Calculated properties

Within GGA-PBE, the copper gallium selenide CuGaSe2 (space group P4/mmm) is found to have an electronic density of states near the Fermi level (within about 0.4 eV) of 0.396 states/eV per atom.
Within GGA-PBE, the (100) surface of CeFeSi (space group P4/nmm) (4.0 Å film) is found to have an IP of 3.2 eV.
Within PET-OMAD-S (machine-learned potential), the yttrium scandium indium nitride YSc2InN4 (space group I4/mmm) is found to have a C44 of 117.1 GPa.
As substituting for Si (next to 1 Co and 3 Ni) in cobalt nickel silicide Co2NiSi6 (space group P-3m1) (4.17% As) was studied in r²SCAN, where its electronic density of states near the Fermi level (within about 0.4 eV) equals 0.220 states/eV per atom.
The (010) surface of monoclinic Ga2S3 (space group Cc) (6.6 Å film) was studied in GGA-PBE, where its surface formation energy equals 0.4 J/m².
TaWS3Te (space group P3m1) was studied in optB86b-vdW (remark: doubtful), where its electronic density of states near the Fermi level (within about 0.4 eV) equals 0.392 states/eV per atom.
Within HSE06@PBE, theta-Al2O3(100) (space group C2/m) (17.4 Å film) is found to have an IP of 8.2 eV.
Within GGA-PBE, the (100) surface of PdNiSi2 (space group Pmn21) (8.5 Å film) is found to have an electronic density of states near the Fermi level (within about 0.2 eV) of 0.407 states/eV per atom.
In experiments on bulk Cs2O (R-3m), the band gap is 2.0 eV. anti-CdCl2-type Cs2O(11-20) (10.3 Å film) was studied in HSE06@PBE, where its calculated bandgap equals 2.1 eV.
The (100) facet of lautite (CuAsS) (space group Pnma) (11.3 Å film) was studied in r²SCAN, where its average nearest-neighbor distance equals 2.247 Å, its film thickness measured between the outermost atomic centers equals 9.588 Å and its minimum atomic pair distance r_min equals 2.216 Å.
Within PBE+D3(BJ), a neutral Se monovacancy (site 2 of 3) in TaWSSe3 (space group P3m1) (24-atom cell, from the pure elements) is found to have an energy of formation of 3.5 eV.
Within r²SCAN, HfZrTi2Si3Ge (space group Pm) is found to have an average distance between Ti and its 7 nearest neighbours of 2.687 Å and an average distance between Zr and its 7 nearest neighbours of 2.746 Å.
GaAl5PSb3As2 (space group Pm) was studied in PET-OMat-S (machine-learned potential), where its atomic volume equals 26 Å³ per atom.
Within GGA-PBE, TaNbAsP (space group Imm2) is found to have an electronic density of states near the Fermi level (within about 0.2 eV) of 0.167 states/eV per atom and an average Fermi velocity of 3.541 10⁵ m/s.
Within GGA-PBEsol, H4NBr phase IV(110) (11.2 Å film) is found to have an IP of 5.6 eV.
In experiments on CsPbBr3 (Pnma), the ionisation energy is 5.91 eV (film, UPS). The (100) facet of cesium lead bromide CsPbBr3 (space group I4/mcm) (8.3 Å film) was studied in LDA, where its IP equals 6.5 eV.
intermetallic Au4CoCuSn2 (space group I4mm) was studied in LDA (remark: doubtful: the cell and its end members may not have kept one structure), where its E_mix (ref. Au2CuSn and Au2CoSn, both P4mm) equals 20.96 meV/atom.
A nanosheet of SnGeSb4Te8 (space group C2/m) (2 layers) was studied in HSE06@PBE, where its IP equals 4.7 eV.
Experiment gives the (001) surface of Fe (Im-3m) a work function of 4.67 eV ((001) face). Within GGA-PBE, the (001) surface of bcc Fe (space group Im-3m) (9.9 Å film) is found to have an electron work function of 3.9 eV.
Within PBE+D3(BJ), the tungsten molybdenum selenide WMoSe4 (space group P-6m2) is found to have an a of 3.279 Å and a c of 12.76 Å.
The (11-20) surface of TaNbC2 (space group R-3m) (6.3 Å film) was studied in LDA, where its average nearest-neighbor distance equals 2.102 Å, its film thickness measured between the outermost atomic centers equals 4.658 Å and its minimum atomic pair distance r_min equals 2.050 Å.
Within r²SCAN, the (11-20) facet of indium aluminum antimonide In2AlSb3 (space group P3m1) (9.1 Å film) is found to have an electron affinity χ of 3.8 eV.
Within PBE+D3(BJ), the (11-20) surface of Al4P3As (space group R3m) (3.9 Å film) is found to have an electron affinity χ of 3.7 eV.
The (11-20) surface of CuPt-ordered InGaP2 (space group R3m) (4.1 Å film) was studied in GGA-PBEsol, where its electron affinity χ equals 3.7 eV.
Within GGA-PBEsol, a neutral Nb-on-Al antisite (next to 8 Al, 3 Nb and 1 Ta) in TaNbAl6 (space group C2/m) (24-atom cell) is found to have an average outward displacement of the defect's nearest neighbors of -0.004 Å and a largest displacement magnitude among host-lattice atoms of 0.052 Å.
Within GGA-PBEsol, Zn substituting for Cd in Cs2CdSe2O6 (space group R-3m) (1 in 4) is found to have a substitution energy of -0.1 eV.
The (110) facet of cesium nickel oxide Cs2NiO2 (space group I4/mmm) (6.2 Å film) was studied in GGA-PBEsol, where its maximum site-projected spin moment equals 1.193 μ_B.
Within GGA-PBEsol, the (11-20) surface of InAuNiSn (space group P3m1) (6.2 Å film) is found to have an electron work function of 4.5 eV.
Within r²SCAN, a neutral N monovacancy in Nb2CN (space group Pmm2) (32-atom cell, from the pure elements) is found to have an energy of formation of 3.5 eV.
Within LDA, the molybdenum rhenium sulfide MoReS4 (space group Cm) is found to have a ΔEf of -0.8 eV/atom.
A sheet of Sn2SeS3 was studied in GGA-PBEsol, where its IP equals 6.5 eV.
Nb substituting for Ta in TaWS2Se2 (space group P-6m2) (1 in 4) was studied in r²SCAN (remark: doubtful), where its electronic density of states near the Fermi level (within about 0.4 eV) equals 0.364 states/eV per atom.